First-principles data

[DFT-HSE06] CaRhNiSi2 [I-4m2]: volume = 16 Å³ per atom
[DFT-r2SCAN] AgPt8 [I4/mmm]: volume = 15 Å³ per atom
[DFT (LDA)] RbK2InCl4 [P2/m]: mean electron mass = 0.65 electron masses
[rev-vdW-DF2] Sn3SSe3Te2 [P3m1], at the lattice parameters of Zr3SSe3Te2: density of states within about 0.2 eV of the Fermi level = 0.415 states/eV per atom
[DFT-PBEsol] Lu4CS2 [Cmmm]: volume = 20 Å³ per atom
[HSE06+D3] LaFClI [R3m], biaxially strained by +1.5% in the (0001) plane, cell otherwise fixed: calculated band gap = 4.3 eV
[DFT (LDA)] LiNaO2 [P-6m2] (remark: without LO-TO splitting): top optical phonon = 731 cm⁻¹
[DFT-HSE06] CrGe [P2_13], biaxially strained by +1.5% in the (001) plane (remark: doubtful): lowest optical phonon at the zone centre (negative if imaginary) = -58.08 cm⁻¹
[DFT-PBEsol] GaZn3Mn4Si4 [Amm2]: density of states within about 0.4 eV of the Fermi level = 0.472 states/eV per atom, spin polarisation near the Fermi level = -9.71 %, shear modulus (Hill average) = 65.38 GPa, Young's modulus (Hill average) = 169.5 GPa, largest spin moment on one atom = 1.924 μB, Poisson's ratio (Hill average) = 0.296
[DFT (LDA)] Sc3AsS2 [Immm] (remark: doubtful: it includes the strain energy of another functional's geometry): energy of formation = -1.9 eV per atom
[TM] CdZn3Au2Pd6 [I4mm]: energy of formation = -0.4 eV per atom
[MACE-MPA-0 (machine-learned potential)] Zn3MgNa2K2P4 [Fmm2], uniaxially strained by +1% along [100] (remark: without LO-TO splitting): top optical phonon = 311 cm⁻¹
[DFT-PBEsol] Cd2Na2SSe2 [C2/m] (remark: doubtful): static permittivity = 11
[DFT-PBEsol] LiRh2Ti [P4/mmm]: resistivity times mean free path, ρλ (mean over directions) = 10.48 10⁻¹⁶ Ω m², resistivity times mean free path, ρλ (in the basal plane) = 11.29 10⁻¹⁶ Ω m², Poisson's ratio (Hill average) = 0.305, longitudinal speed of sound in a polycrystal = 5.482 km/s, transverse speed of sound in a polycrystal = 2.902 km/s, elastic Debye temperature = 409.4 K
[DFT-r2SCAN] NiAs-type BaO [P6_3/mmc] (remark: without LO-TO splitting): top optical phonon = 432 cm⁻¹ [measured: BaO (Fm-3m): highest zone-centre phonon = 146 cm⁻¹ (infrared TO mode)]
[DFT-PBEsol] NaH2SI [Pmma]: static permittivity = 6
[DFT-r2SCAN] AgC2N3 [Pnma], biaxially strained by +2% in the (001) plane: lattice constant a = 16.36 Å, lattice constant b = 3.611 Å, lattice constant c = 6.069 Å, density = 3.221 g/cm³, mean distance to the nearest neighbour = 1.339 Å, shortest distance from C to its first shell of neighbours = 1.167 Å [measured: AgC2N3 (Pnma): a = 16.133, b = 3.612, c = 5.983 Å (diffraction, on the paper's own axes)]
[r2SCAN+rVV10] B6P5N [P-62m]: density = 2.015 g/cm³, mean distance to the nearest neighbour = 1.719 Å, lattice constant a = 5.361 Å, lattice constant c = 7.739 Å, mean distance from N to its 3 nearest neighbours = 1.503 Å, mean distance from P to its 3 nearest neighbours = 1.850 Å
[EAM (force field)] W7Ta [P4/mmm]: lowest optical phonon at the zone centre (negative if imaginary) = 125.2 cm⁻¹
[DFT (LDA)] AgPdTi2 [Fm-3m], at the lattice parameters of Sc2PdAg: density of states within about 0.2 eV of the Fermi level = 1.805 states/eV per atom, mean Fermi velocity = 2.115 10⁵ m/s, spin polarisation near the Fermi level = 3.27 %, largest spin moment on one atom = 0.056 μB
[DFT-r2SCAN] SnCaK2GeS4 [Cm]: mean electron mass = 0.45 electron masses
[DFT-PBEsol] AlCoMn2 [F-43m], biaxially strained by +3% in the (110) plane (remark: doubtful): lowest optical phonon at the zone centre (negative if imaginary) = 227.8 cm⁻¹
[DFT-r2SCAN] tetragonal TiPbO3, biaxially strained by +3% in the (100) plane, cell otherwise fixed: mean distance to the nearest neighbour = 1.986 Å, shortest distance from O to its first shell of neighbours = 1.723 Å, longest distance from O to its first shell of neighbours = 2.034 Å
[DFT-HSE06] CrB-type MoB: density of states within about 0.2 eV of the Fermi level = 0.341 states/eV per atom, mean Fermi velocity = 7.471 10⁵ m/s